Simulation summary

formula	symmetry	case	method	result	measured
TaNi$_{2}$Si	P4mm, #99	-	PET-OMat-S (machine-learned potential)	lowest q = 0 optical phonon frequency ν$_{opt}$ (minus sign if imaginary) 111.9 cm^-1	-
MgNb2O6	P21/c	-	SevenNet-0+D3(BJ) (machine-learned potential)	lowest q = 0 optical phonon frequency ν$_{opt}$ (minus sign if imaginary) 73.09 cm^-1	-
CuInSe2	P-4m2	-	PBE	lowest q = 0 optical phonon frequency ν$_{opt}$ (minus sign if imaginary) 52.33 cm^-1	-
AlGa$_{3}$Mn$_{4}$	Pmmm, #47	-	MACE-MPA-0 (machine-learned potential)	lowest q = 0 optical phonon frequency ν$_{opt}$ (minus sign if imaginary) 100.0 cm^-1	-
GaB2N3	Imm2	+0.8% biaxial strain in the (001) plane	PBEsol	lowest q = 0 optical phonon frequency ν$_{opt}$ (minus sign if imaginary) 279.2 cm^-1; average high-frequency dielectric constant 5.243; orientationally averaged refractive index in the long-wavelength limit 2.290	-
HgCo$_{4}$Mn$_{2}$Ge	R-3m, #166	-	SevenNet-l3i5 (machine-learned potential)	lowest q = 0 optical phonon frequency ν$_{opt}$ (minus sign if imaginary) 63.13 cm^-1	-
CuCdO$_{2}$	P4/mmm, #123	-	CHGNet 0.3.0 (machine-learned potential)	lowest q = 0 optical phonon frequency ν$_{opt}$ (minus sign if imaginary) -245.6 cm^-1	-
PbLaGe	P-6m2, #187	-	PET-OMat-S (machine-learned potential)	lowest q = 0 optical phonon frequency ν$_{opt}$ (minus sign if imaginary) 12.49 cm^-1	-
Sn$_{3}$SeTe$_{2}$	P-3m1, #164	-2.25% biaxial strain in the (0001) plane	PBEsol	lowest q = 0 optical phonon frequency ν$_{opt}$ (minus sign if imaginary) 28.39 cm^-1	-
antifluorite potassium oxide	-	-1.6% uniaxial strain along [111]	PBEsol	lowest q = 0 optical phonon frequency ν$_{opt}$ (minus sign if imaginary) 156.5 cm^-1; average high-frequency dielectric constant 3.204; orientationally averaged refractive index in the long-wavelength limit 1.790; birefringence Δn (n$_{e}$ − n$_{o}$) 0.006	-
zinc germanium nitride (ZnGeN$_{2}$)	R3m, #160	-	LDA	lowest q = 0 optical phonon frequency ν$_{opt}$ (minus sign if imaginary) 122.7 cm^-1	-
Pd$_{6}$PtFe	P4/mmm, #123	-	SevenNet-l3i5 (machine-learned potential)	lowest q = 0 optical phonon frequency ν$_{opt}$ (minus sign if imaginary) -43.97 cm^-1	-
tin(II) iodide (SnI$_{2}$)	-	2D sheet, on the lattice of GeI2	PBE	lowest q = 0 optical phonon frequency ν$_{opt}$ (minus sign if imaginary) 69.62 cm^-1	-
Y2ScAlN4	Cm	-	PET-OMAD-S+D3(BJ) (machine-learned potential)	lowest q = 0 optical phonon frequency ν$_{opt}$ (minus sign if imaginary) 159.4 cm^-1	-
AlIn$_{4}$N$_{4}$As	Imm2, #44	-	PET-OMat-S (machine-learned potential)	lowest q = 0 optical phonon frequency ν$_{opt}$ (minus sign if imaginary) 43.61 cm^-1	-
hexagonal lithium phosphide	-	+3% biaxial strain in the (0001) plane, other dimensions held	revPBE+D3(BJ)	lowest q = 0 optical phonon frequency ν$_{opt}$ (minus sign if imaginary) 130.5 cm^-1	-
orthorhombic ordered HgS0.25Se0.25Te0.5	Pmm2, #25	-	PET-MAD-S 1.6 (machine-learned potential)	lowest q = 0 optical phonon frequency ν$_{opt}$ (minus sign if imaginary) -89.75 cm^-1	-
Al4As3Sb	R3m	-2% biaxial strain in the (0001) plane	GFN1-xTB (tight binding)	lowest q = 0 optical phonon frequency ν$_{opt}$ (minus sign if imaginary) -32.48 cm^-1	-
α-quartz germanium dioxide	-	+0.75% uniaxial strain along [1-100]	PBEsol	lowest q = 0 optical phonon frequency ν$_{opt}$ (minus sign if imaginary) 114.8 cm^-1; average high-frequency dielectric constant 3.167; orientationally averaged refractive index in the long-wavelength limit 1.780	unstrained GeO2 (P42/mnm): electronic permittivity 4.4 (along c); unstrained GeO2 (quartz, P3121): refractive index 1.735
In$_{2}$Au$_{2}$SeS$_{3}$	C2, #5	-	PET-MAD-S 1.6 (machine-learned potential)	lowest q = 0 optical phonon frequency ν$_{opt}$ (minus sign if imaginary) 49.77 cm^-1	-
Al$_{2}$Ta	Fm-3m, #225	-	EAM (force field)	lowest q = 0 optical phonon frequency ν$_{opt}$ (minus sign if imaginary) 174.2 cm^-1	-
strontium titanate (SrTiO$_{3}$)	P4mm, #99	on the lattice of BaTiO3	PET-MAD-S 1.6 (machine-learned potential)	lowest q = 0 optical phonon frequency ν$_{opt}$ (minus sign if imaginary) -142.5 cm^-1	-
half-Heusler MnPdSb	-	-	PET-OMat-S (machine-learned potential)	lowest q = 0 optical phonon frequency ν$_{opt}$ (minus sign if imaginary) 155.3 cm^-1	-
AgCu2In	F-43m	-	PET-OMat-S (machine-learned potential)	lowest q = 0 optical phonon frequency ν$_{opt}$ (minus sign if imaginary) 104.1 cm^-1	-